Simulation summary

LDA run on orthorhombic Ir₆LiAl₅ [Cmmm], +0.5% uniaxial strain along [001] finished: density of states within about 0.4 eV of the Fermi energy = 0.208 states/eV per atom
HSE06 run on delafossite GaAgO₂ [R-3m] finished: calculated minimum direct band gap = 3.423 eV; vs measured: GaAgO2 (β, cristobalite structure, Pna21): band gap 2.18 eV
WC run on AmBr2 [P21/c] finished: maximum spin magnetic moment on a single atom = 6.616 μ_B
r2SCAN run on tetragonal LaPtGeN [P4/nmm] finished: ΔEf = -1.1 eV/atom
HSE06 run on tetragonal BaAgPO₄ [P-42c] finished: calculated minimum direct band gap = 4.159 eV, 50th-percentile optical transition energy = 12.46 eV
HISS run on C6H16Al2Cl4N2 [P-1], +1% uniaxial strain along [010] finished: calculated band gap Eg = 7.7 eV
PBEsol run on tetragonal PdPt₄Ni₃ [I4/mmm], +1% biaxial strain in the (110) plane finished: cell volume per atom = 14 A^3/atom
SCAN run on orthorhombic Al₄CO₄ [Cmc2₁] finished: 50th-percentile optical transition energy = 9.783 eV
PBEsol run on orthorhombic Mn₂IrAl₂B₂ [Cmmm] finished: ρ = 8.751 g/cm³, average distance from each atom to its closest neighbor = 2.122 Å, lattice constant a = 2.914 Å, b = 17.05 Å, unit-cell edge length c = 2.883 Å, mean distance between the iridium site and the 8 closest atoms = 2.556 Å
r2SCAN run on tetragonal Tl₂AsBi [I-42d], +2.4% biaxial strain in the (110) plane finished: lattice constant a = 6.624 Å, unit-cell edge length c = 13.37 Å, ρ = 7.849 g/cm³, average distance from each atom to its closest neighbor = 2.815 Å, distance from bismuth to the closest atom in its first coordination shell = 2.983 Å, longest center-to-vertex distance in the Bi coordination polyhedron = 3.020 Å
r2SCAN run on willemite-II Si₃N₄, +1.5% biaxial strain in the (001) plane (remark: doubtful) finished: harmonic mean of the directional hole effective masses = 1.337 m0
MEAM (force field) run on B2 NiMn [Pm-3m] finished: cell volume per atom = 12 A^3/atom; vs measured: volume 13.23 Å³/atom (diffraction)